AlBNP (space group P-6m2) was studied in r²SCAN+D3(BJ), where its calculated bandgap energy equals 0.98 eV.

monoclinic TiMoH (space group Cm, monoclinic) was studied in PBE, where its calculated bandgap energy equals 0.00 eV.

InGaZnO4 (space group R3m) was studied in r2SCAN, where its calculated bandgap energy equals 1.58 eV. In the lab, InGaZnO4 (R-3m) shows a band gap of 3.27 eV (powder, optical gap).

Within MS2, monoclinic Sc5Al2N7 (space group C2/m, monoclinic) is found to have a calculated bandgap energy of 0.71 eV.

Within r2SCAN, monoclinic LuBiTa2Se8 (space group Cm, monoclinic) is found to have a calculated bandgap energy of 0.71 eV.

tetragonal Tl2In2IClBr2 (space group P4mm, tetragonal) was studied in HSE06@PBE, where its calculated bandgap energy equals 2.11 eV.

Within GLLB-SC, a sheet of W2MoS3Se3 is found to have a calculated bandgap energy of 2.37 eV.

tetragonal Nb2S5 (space group I4/mmm, tetragonal) (at 2 GPa) was studied in r2SCAN, where its calculated bandgap energy equals 0.00 eV.